Crystal  Space group  Case  Theory  Remark  Cell volume per atom [Å3/atom]  measured
Sc3GaC  Pm-3m  -  DFT-PBE  -  18.0  -
Ti6AgAu  P4/mmm  P4/mmm chemical order, 33% hetero-pairs  DFT-PBE  -  17.0  -
CaFe2PAs  I4mm  ε_[100] = -3%, uniaxial  DFT-PBEsol  -  14.8  -
EuRh3Ge7  R-3c  -  PBE+U  -  17.6  -
delta2-MoN  -  ε_[1-100] = -1.5%, uniaxial  DFT-PBE  -  10.0  unstrained MoN (P63mc): volume = 10.01 Å³/atom (diffraction)
ordered Cd0.5Zn0.5W2O5  Amm2  -  DFT-r2SCAN  -  13.9  -
Mn3Si  Fm-3m  -  DFT-PBEsol  doubtful  10.8  volume = 11.67 Å³/atom (diffraction)
Li3CuC2O6  C2/m  under 12 GPa pressure  DFT-PBE  -  8.4  -
Mg2ZnO3  I4/mmm  -0.8% biaxial strain parallel to (001)  rigid-ion Morse (force field)  -  9.3  -
SnPbZrNbO6  Imm2  +1.5% uniaxial strain along [100]  SevenNet-l3i5 (machine-learned potential)  -  14.7  -
ordered WS1.5Se0.5  Cm  -  PBE+D3(BJ)  -  18.0  -
Co2NiSi6  I4/mmm  ε_[110] = +1%, uniaxial  DFT-PBE  -  13.0  -